Calculated properties

AlN (aluminum nitride) [F4̄3m, No. 216], -2% uniaxial strain parallel to [110] | GGA-PBEsol | atomic volume: 10.4 Å³/atom; vs experiment: unstrained AlN (P63mc): volume 10.43 Å³/atom (diffraction)
HfH₂Se₂ [C2/m, No. 12] | evGW0@r²SCAN | computed E_gap: 1.79 eV
TaPt₅ [Cmmm, No. 65] | GGA-PBEsol | heat of formation: -0.54 eV/atom
AuBO₂ [Fmmm, No. 69] | N12 | harmonic mean of the directional hole effective masses: 1.275 m₀
beta-beryllia, biaxial ε∥ = +4.5%, (110) plane | GGA-PBEsol | strain energy per atom: 39.76 meV atom⁻¹ | half-trace of the in-plane stress tensor (compression negative): 18.68 GPa
NiAs-type ScTe [P63/mmc], -2% uniaxial strain along [1-100] | DFT-LDA | atomic volume: 23.8 Å³/atom
Sr2Rh3Zn [R-3m] | HSE | N(E) within ~0.4 eV of EF: 0.404 states/eV per atom
Ga₃AlP₂Sb₂ [P3m1, No. 156], +2% uniaxial strain parallel to [112̄0] | r²SCAN | cell length a: 4.093 Å | unit cell dimension c: 13.52 Å | D_calc: 4.529 g/cm^3 | average nearest-neighbor distance: 2.449 Å | d_min(Sb–first shell): 2.578 Å | d_max from Sb to its first coordination shell: 2.654 Å
FrYSe2 [R-3m] | GGA-PBEsol | atomic volume: 32.0 Å³/atom
HP-bismuth trioxide, biaxial ε∥ = +0.8%, (101̄0) plane | GGA-PBEsol | strain energy per atom: 0.624 meV atom⁻¹ | half-trace of the in-plane stress tensor (compression negative): 0.793 GPa
pyrochlore Lu2Ti2O7 [Fd-3m], at 6 GPa | r²SCAN (remark: without LO-TO splitting) | highest Γ-point phonon frequency: 829 cm⁻¹
PtAg3 [Pm-3m], +2% uniaxial strain along [111] | PET-OMAD-S (machine-learned potential) | frequency of the lowest Γ-point optical mode (negative values denote imaginary frequencies): 111.3 cm⁻¹